DFT results

Compound, Symmetry, System, Theory, Remark, Result, lab value
rhombohedral Ru2IrNiSi8, R3m, at 5 GPa, GGA-PBE, -, lattice parameter a 3.833 Å; lattice parameter c 40.78 Å; theoretical density 6.506 g cm⁻³; average nearest-neighbor distance 2.389 Å; minimum distance from Ir to its nearest neighbors 2.397 Å; longest Ir–X distance (X = first-shell neighbor) 2.517 Å, -
orthorhombic sodium metaniobate, Pna2_1, -1.5% biaxial strain in the (001) plane, DFT-LDA, -, "E(ε) − E(0) 4.127 meV per atom; average in-plane normal stress (+ tensile, − compressive) -3.788 GPa", -
monoclinic Y2Sc3InN6, Cm, "-3.6% biaxial strain in the (001) plane, other dimensions held", GGA-PBE, -, conduction-band effective mass 0.24 mₑ, -
orthorhombic BaLaCd10, Pmmm, -, GGA-PBE, -, volume per atom 25.3 A^3/atom, -
cubic aluminium antimonide, F-43m, -0.8% uniaxial strain along [110], r²SCAN, -, "lowest zone-centre optic mode frequency (negative when imaginary) 314.3 1/cm; relative permittivity εr (electronic contribution, averaged over directions) 10.19", "unstrained AlSb (cubic, F-43m): electronic permittivity = 10.2"
TaMo5, P2/m, +3% uniaxial strain along [010], DFT-LDA, -, longest Mo–X distance (X = first-shell neighbor) 3.168 Å; mean transverse strain ε_trans -0.911 %, -
hexagonal Y2TlP3, P-6m2, -, GGA-PBE, doubtful: it includes the strain energy of another functional's geometry, E_form -0.77 eV/atom, -
hexagonal lanthanum tribromide, -, +2.4% biaxial strain in the (0001) plane, vdW-DF2, -, volume per atom 34.7 A^3/atom, unstrained LaBr3 (P63/m): volume = 30.98 Å³/atom (diffraction)
defect chalcopyrite cadmium gallium sulfide, -, -, GGA-PBE, -, theoretical density 3.831 g cm⁻³; average nearest-neighbor distance 2.346 Å; lattice parameter a 5.640 Å; lattice parameter c 10.36 Å; average nearest-neighbor distance at the 3-coordinate S site 2.396 Å, "density = 3.97 g/cm³ (tetragonal chalcopyrite type, directly measured), a = 5.577, c = 10.08 Å (defect chalcopyrite, 298 K)"
tetragonal Ni2VP2O9, I4cm, -, r²SCAN, -, net magnetic moment μ 0.21 Bohr magnetons per atom, -
Ga4TeSeS2, P3m1, -, GW (G0W0 from PBE), -, calculated minimum direct energy gap 1.248 eV, -
TaMo2N3, P-6m2, -, PET-OMat-S (machine-learned potential), -, lowest zone-centre optic mode frequency (negative when imaginary) 119.2 1/cm, -
monoclinic Mg5ZnO6, C2/m, +1.2% biaxial strain in the (001) plane, PET-OMAD-S (machine-learned potential), -, "E(ε) − E(0) 2.526 meV per atom; average in-plane normal stress (+ tensile, − compressive) 3.497 GPa", -
orthorhombic In8P7As, Fmm2, -, HSE06@PBE, -, calculated band gap 1.18 eV, -
gupeiite (triiron silicide), -, -, GGA-PBEsol, doubtful: it includes the strain energy of another functional's geometry, E_form -0.37 eV/atom, "formation enthalpy = -80.39 kJ/mol (298 K, calorimetry by Körber and Oelsen)"
tetragonal In2WO6, P4_2/mnm, -, HSE06+D3(BJ)-ATM, -, calculated band gap 2.94 eV, -
tetragonal PbZrO2Se, P4/mmm, at 7.5 GPa, GGA-PBEsol, -, lowest zone-centre optic mode frequency (negative when imaginary) -220.0 1/cm, -
hexagonal lithium bromide, P6_3/mmc, "-3% biaxial strain in the (10-10) plane, other dimensions held", PW91, -, calculated band gap 5.14 eV, unstrained LiBr (Fm-3m): optical gap = 7.2 eV (lowest absorption peak)
stannic sulfide, -, "isolated sheet, +3% biaxial strain in its plane", PBE+D3(BJ), -, valence band maximum below the vacuum level 6.95 eV, -
rhombohedral Hg2AsI, R-3m, -, GGA-PBE, -, volume per atom 28.9 A^3/atom, -
InLiO, P4/mmm, -, GGA-PBEsol, -, volume per atom 13.2 A^3/atom, -
orthorhombic GeHfO4, Cmmm, -, PBE0, -, calculated minimum direct energy gap 3.903 eV, -
monoclinic zirconium chloride, P2/c, -, SevenNet-0+D3(BJ) (machine-learned potential), -, E_form -1.95 eV/atom, "formation enthalpy = -980.5 kJ/mol (single crystal, 298 K)"
KSbO3, R-3, +2.25% shear strain between [0001] and [11-20], DFT-LDA, doubtful, mh* (harmonic average over directions) 3.853 mₑ, -